DFT results

Q: What does HSE06 hybrid DFT give for barium aluminum niobate (Ba2AlNbO6) (Fm-3m) (under 1.5 GPa)?
A: The calculated E_g^dir is 4.480 eV.

Task: estimate the HSEsol result for CuAt (F-43m).
Answer: calculated E_g^dir 1.247 eV

Task: estimate the r2SCAN meta-GGA result for RbCs2NbO4 (I-42m).
Answer: calculated E_g^dir 3.759 eV

Task: estimate the HSE06 hybrid DFT result for cesium auride (CsAu) (Fm-3m).
Answer: calculated E_g^dir 2.645 eV

Q: What does GW (G0W0@r2SCAN) give for Ca2ZrGeN4 (P2/m) (at 4 GPa)?
A: The calculated E_g^dir is 1.696 eV.

Task: estimate the GLLB-SC result for aluminum antimonide (AlSb) (ε_biax = -1.5% in the (110) plane).
Answer: calculated E_g^dir 2.553 eV
Experiment gives unstrained AlSb (F-43m) a smallest direct gap of 2.2 eV (Gamma-point gap).

Task: estimate the HSE06 hybrid DFT result for Ba2HFI2 (P-4m2) (ε_[110] = -0.8%, uniaxial).
Answer: calculated E_g^dir 4.432 eV

Task: estimate the TASK result for LuAlTa2O8 (P2/m) (keeping the ScAlTa2O8 lattice).
Answer: calculated E_g^dir 3.560 eV

Task: estimate the evGW@r2SCAN result for beta-SeO2 (Pmc21) (-0.8% biaxial strain in the (001) plane).
Answer: calculated E_g^dir 6.603 eV

Task: estimate the HSEsol result for SrPdF6 (Fm-3m).
Answer: calculated E_g^dir 4.675 eV, Hill shear modulus 19.60 GPa, E_VRH 52.44 GPa, elastic tensor component C11 138.4 GPa, elastic tensor component C12 11.64 GPa and elastic tensor component C44 6.40 GPa

Task: estimate the PBE0 result for magnesium sulphide (MgS) (F-43m).
Answer: calculated E_g^dir 5.242 eV

Q: What does DSH give for CsLiZnTe2 (I-4m2)?
A: The calculated E_g^dir is 3.080 eV.

Task: estimate the r2SCAN meta-GGA result for zincblende cadmium(II) sulfide (F-43m).
Answer: calculated E_g^dir 1.532 eV
Experimentally, it has a band gap of 2.4 eV (sphalerite).

Q: What does GLLB-SC give for zincblende magnesium telluride (+2.4% axial strain along [110] at fixed cross-section)?
A: The calculated E_g^dir is 4.270 eV.
When unstrained MgTe (F-43m) is measured, the band gap is 3.5 eV (quoted in the Experimental column of Table 1).

Task: estimate the HSE06 hybrid DFT result for InAl3SbAs3 (P3m1) (+3% biaxial strain in the (10-10) plane, other dimensions held).
Answer: calculated E_g^dir 0.734 eV, energy relative to the unstrained structure 21.54 meV/atom and average of the two in-plane principal stresses (tension taken as positive) 4.181 GPa

Q: What does HSE06 hybrid DFT give for ScGaAlN3 (Imm2) (ε_[010] = +0.75%, uniaxial)?
A: The calculated E_g^dir is 3.378 eV.

Q: What does r2SCAN meta-GGA give for ScRhH6 (R-3m)?
A: The calculated E_g^dir is 0.790 eV.

Q: What does AM05+SOC give for half-Heusler NbIrGe (F-43m) (ε_[111] = -1.5%, uniaxial)?
A: The calculated E_g^dir is 1.015 eV.

Q: What does DFT-LDA give for Al3AsSb2 (Imm2) (under 4.5 GPa)?
A: The calculated E_g^dir is 1.004 eV.

Q: What does HSE06 hybrid DFT give for AgAuAl2O4 (P-6m2) (ε_[0001] = +2%, uniaxial)?
A: The calculated E_g^dir is 2.909 eV.

Task: estimate the rVV10 result for PdSiS4 (C2/m).
Answer: calculated E_g^dir 0.782 eV

Task: estimate the HSE06 hybrid DFT result for NaScGeBr3Cl3 (P1).
Answer: calculated E_g^dir 3.955 eV

Q: What does TM give for TiSi2C3 (P3m1) (-1% uniaxial strain along [0001])?
A: The calculated E_g^dir is 1.281 eV.

Task: estimate the HSE06+D3(BJ) result for PtSeSO8 (Cm) (ε_biax = +1.6% in the (010) plane).
Answer: calculated E_g^dir 3.659 eV

Task: estimate the HSE06+D3(BJ) result for berndtite (tin(IV) sulfide) (P-3m1) (ε_[11-20] = +0.8%, uniaxial).
Answer: calculated E_g^dir 2.849 eV, energy relative to the unstrained structure 0.558 meV/atom and σ (uniaxial, tension positive) 1.034 GPa
When unstrained SnS2 (CdI2 type, P-3m1) is measured, the smallest direct gap is 2.88 eV (single crystal, forbidden direct transitions, optical absorption).

Q: What does WC give for zinc(II) oxide (ZnO) (ε_biax = -1% in the (10-10) plane)?
A: The calculated E_g^dir is 0.697 eV.
In experiments on unstrained ZnO (P63mc), the band gap is 3.2 eV (bulk).

Q: What does sX-LDA give for tetragonal silicon disulfide (ε_biax = +1.6% in the (100) plane)?
A: The calculated E_g^dir is 3.905 eV.

Task: estimate the BEEF-vdW result for NaScO2 (P63/mmc).
Answer: calculated E_g^dir 4.423 eV

Task: estimate the DD-RSH-CAM result for BaCdSn2Se4 (C2/m).
Answer: calculated E_g^dir 1.678 eV

Q: What does PBE0 give for ordered Sc0.5Ga0.5N (Amm2)?
A: The calculated E_g^dir is 2.681 eV.

Q: What does DFT (PBEsol) give for Ba2LaNbO6 (I4/m) (ε_[100] = +1.6%, uniaxial)?
A: The calculated E_g^dir is 3.236 eV.

Task: estimate the r2SCAN meta-GGA result for MgHfN2 (P3m1).
Answer: calculated E_g^dir 3.692 eV